First-principles data

Sr₂Cu₃TaO₆ (P6₃/mcm) by HSE06 → computed band gap 3.19 eV
vanadium pentoxide (P4₂/m) by HSE06 → computed band gap 2.81 eV; vs experiment: V2O5 (Pmmn): band gap = 2.06 eV (powder, diffuse reflectance)
oP10-chromium tetraboride by revTPSS → computed band gap 0.00 eV
La₂Tl (P6̄m2) by r²SCAN → computed band gap 0.00 eV
iron antimonate (P2/c) by r²SCANh → computed band gap 3.34 eV
TlBa2F7 (P21/c) by HSE06 → computed band gap 5.66 eV
Gd₇ScSi₆O₂₄ (R3) by HSE06 → computed band gap 6.51 eV
Sr₂₃ZnZr₄O₃₂ (Cm) by PBE0 → computed band gap 5.69 eV
Sn₁₃Ge₄ (Fd3̄m) by HSE06 → computed band gap 0.88 eV
ThTeS (P4/nmm) by HSE06 → computed band gap 0.86 eV
potassium cyanamide (C2/m) by r²SCAN → computed band gap 3.87 eV
YV₃O₆ (C2/m) by r²SCANh → computed band gap 1.81 eV
Al₃₁Bi₂Sb₁₅As₁₆ (C2) by HSEsol → computed band gap 0.53 eV
KSiB5 (P4mm) by DD-r²SCANH → computed band gap 0.97 eV
chalcopyrite zinc germanium arsenide by QSGW → computed band gap 1.29 eV; vs experiment: band gap = 1.15 eV
Ca₁₀AgO₂(PO₄)₆ (P3̄) by HSE06 → computed band gap 1.53 eV